At the vdW-DF-C09 level, Ta2WSi2 in P4/mbm shows an E_form of -0.44 eV atom⁻¹.
According to r²SCAN, Sc2ZnGa in P4/mmm has an atomic volume of 18.5 Å^3/atom.
At the HSE06 level, SrMg2In2 in I4/mmm (remark: without LO-TO splitting) shows a highest optical phonon frequency at Γ of 287 cm-1.
According to rMGGAC, BiSeO in I4/mmm (remark: doubtful) has a calculated smallest direct gap of 1.166 eV.
According to LDA, Ta4Nb in P-1 has a DOS near EF (about ±0.4 eV) of 1.385 states/eV per atom.
At the TASK level, Ge5S3Se2 in R-3m (remark: doubtful: so small a gap may close between the k-points) shows a calculated band gap Eg of 0.05 eV.
At the PBEsol level, NaLiTiF6 in P312 shows an atomic volume of 11.6 Å^3/atom.
According to vdW-DF2, AlB2-type HfB2 in P6/mmm has an atomic volume of 10.3 Å^3/atom. Measurements on HfB2 (P6/mmm) find a volume of 9.90 Å³/atom (diffraction).